{"compound": "MnPt", "space_group": "P4/mmm", "measured": "volume 13.79 Å³/atom (diffraction)", "method": "LAK", "volume [Å³ per atom]": 15.5}
{"compound": "KY(TeO3)2", "space_group": "Pnma", "method": "BLYP", "calculated least direct gap [eV]": 3.45}
{"compound": "h-YMnO3", "space_group": "P63cm", "method": "MS2", "energy of formation [eV per atom]": -2.86}
{"compound": "PtHg2", "space_group": "P4/mmm", "measured": "a = 4.675, c = 2.918 Å (PtHg2 type, tetragonal)", "method": "optB88-vdW", "lattice constant a [Å]": 4.811, "lattice constant c [Å]": 2.987}
{"compound": "Cs2HgSe2", "space_group": "Pbam", "measured": "volume 39.83 Å³/atom (100 K, diffraction)", "method": "rev-vdW-DF2", "volume [Å³ per atom]": 40.4}
{"compound": "zinc blende AlSb", "measured": "C44 40.76 GPa (single crystal, 298 K)", "method": "MS2", "elastic constant C33 [GPa]": 85.4, "elastic constant C44 [GPa]": 40.6, "elastic constant C66 [GPa]": 40.6}
{"compound": "TlAgSe2", "space_group": "P-31m", "method": "vdW-DF2", "energy of formation [eV per atom]": 0.03}
{"compound": "AlB2-type ZrB2", "measured": "bulk modulus 218 GPa", "method": "r²SCAN+D3", "bulk modulus [GPa]": 249}